DFT results

With MACE-MPA-0 (machine-learned potential), we obtain for ScAu6Zn in Cm a mean atomic volume of 17.8 A^3/atom. Calculations on Ca2GeS4 in P2_1/m (-2.4% uniaxial strain parallel to [001]) with DFT (r2SCAN) yield a mean atomic volume of 22.7 A^3/atom. With SevenNet-0+D3(BJ) (machine-learned potential), we obtain for Si6H16O4P2 in P-1 (remark: doubtful: it relaxed to a cell whose proportions differ from the given one's by over 8%) a mean atomic volume of 11.6 A^3/atom. Experiment gives CuAlBr4 (P-42c) a volume of 29.04 Å³/atom (293 K, diffraction). Calculations on copper(I) tetrabromoaluminate (CuAlBr4) in I-4 with DFT-PBEsol yield a mean atomic volume of 28.8 A^3/atom. Calculations on Cu2CoAl4 in P4/mmm with DFT-PBEsol yield a mean atomic volume of 13.5 A^3/atom. Calculations on NbRu3O8 in C2/m (10 GPa) with DFT-PBEsol yield a mean atomic volume of 10.3 A^3/atom. Calculations on La2InTe in P2/m with MACE-MPA-0 (machine-learned potential) (remark: doubtful) yield a mean atomic volume of 35.3 A^3/atom. Calculations on InSnTe2 in P4/mmm with DFT (r2SCAN) yield a mean atomic volume of 31.3 A^3/atom. Calculations on BaCaAl4Se4Te4 in C222 (+0.75% uniaxial strain parallel to [010]) with DFT-PBEsol yield a mean atomic volume of 29.7 A^3/atom. With DFT (r2SCAN), we obtain for Hf2Nb5 in I4/mmm a mean atomic volume of 19.2 A^3/atom. Experimentally, unstrained CoGa (Pm-3m) has a volume of 11.92 Å³/atom (diffraction). Calculations on B2 CoGa in Pm-3m (+2.4% uniaxial strain along [001]) with PET-OMAD-S (machine-learned potential) yield a mean atomic volume of 11.5 A^3/atom. Calculations on Y3ScO6 in R3 (+0.8% uniaxial strain parallel to [0001]) with PET-OMAD-S (machine-learned potential) yield a mean atomic volume of 13.6 A^3/atom. With DFT (r2SCAN), we obtain for Au2MgSiS3Se in Cm a mean atomic volume of 22.4 A^3/atom. Calculations on Li2TeCl6 in P-31m (P-31m-ordered, unlike-pair fraction 67%) with rev-vdW-DF2 yield a mean atomic volume of 23.4 A^3/atom. Calculations on ZrGaAl2 in I4/mmm with DFT-PBEsol yield a mean atomic volume of 17.2 A^3/atom. Calculations on CoNi4Al5 in P3m1 (8 GPa) with DFT-PBEsol yield a mean atomic volume of 11.9 A^3/atom.